formula & symmetry & case & method & remark & result & experimental value \\
\hline
MgSbSe2I & C2/m & (010) surface, 6.1 Å film & PBEsol & - & computed minimum direct energy gap 0.935 eV & - \\
InNiZrLi & F-43m, no. 216 & neutral Ni on the In site ($\mathrm{Ni_{In}}$), 32-atom cell & r2SCAN+rVV10 & - & total spin moment per cell 2.944 μB; largest local magnetic moment (spin contribution) 1.136 μB & - \\
nickel selenide & P-3m1, no. 164 & neutral Ni vacancy ($\mathrm{V_{Ni}}$), 36-atom cell & MS1 & - & average DOS within approximately ±0.4 eV of the Fermi level 0.822 states/eV per atom & - \\
Rb$_{3}$BAs$_{2}$ & C2/c, no. 15 & - & HSE06 & - & volume per atom 35.3 Å³/atom & volume = 34.62 Å³/atom (diffraction) \\
GaCo$_{2}$Y$_{2}$ & C2/c, no. 15 & - & r2SCAN & - & computed E$_{g}$ 0.00 eV & - \\
SrTl2O2 & R-3m & sheet, 3 layers & HISS & - & electron affinity χ 2.81 eV & - \\
Pb6SnS7 & Immm & Cl substituting for S (site 4 of 4), 1 in 14 & PBEsol & doubtful: it relaxed to a cell whose proportions differ from the given one's by over 8% & computed E$_{LUMO}$ − E$_{HOMO}$ 0.000 eV & - \\
ScZn3InO6 & R3m & neutral Zn vacancy (site 3 of 3), 33-atom cell & r2SCAN & doubtful & total spin moment per cell 2 μB & - \\
orthorhombic yttrium nickelate & - & (0 0 1)-oriented surface, 7.7 Å film & r2SCAN+rVV10 & - & largest local magnetic moment (spin contribution) 1.024 μB & - \\
Ta2WMn & Fm-3m & - & LDA & - & average DOS within approximately ±0.2 eV of the Fermi level 0.614 states/eV per atom; average electron speed at the Fermi level 5.048 10⁵ m/s & - \\
Mn$_{5}$VNb$_{4}$ & P4/mmm, no. 123 & (1 1 0)-oriented surface, 8.5 Å film & vdW-DF2 & doubtful & magnetic moment per atom 0.27 μB per atom & - \\
GaZnTi & P6$_{3}$/mmc, no. 194 & (11-20)-oriented surface, 4.2 Å film & PBEsol & - & computed E$_{g}$ 0.00 eV & - \\
tantalum dioxyfluoride & Imma, no. 74 & neutral Ta vacancy ($\mathrm{V_{Ta}}$), 32-atom cell, from the pure elements & SevenNet-0 (machine-learned potential) & - & formation energy E$_{f}$ 14.73 eV & - \\
Ni$_{2}$PdCo & R3m, no. 160 & (11-20)-oriented surface, 3.8 Å film & PBEsol & - & mean nearest-neighbour (NN) spacing 2.355 Å; film thickness t from the outermost nuclear positions 2.739 Å; shortest interatomic contact 2.155 Å & - \\
Rh5Cu & C2/m & (010) surface, 3.8 Å film & HISS & - & computed E$_{g}$ 0.00 eV & - \\
calcium iridate & Cmcm, no. 63 & (1 1 0)-oriented surface, 6.0 Å film & PBEsol & doubtful & magnetic moment per atom 0.00 μB per atom & - \\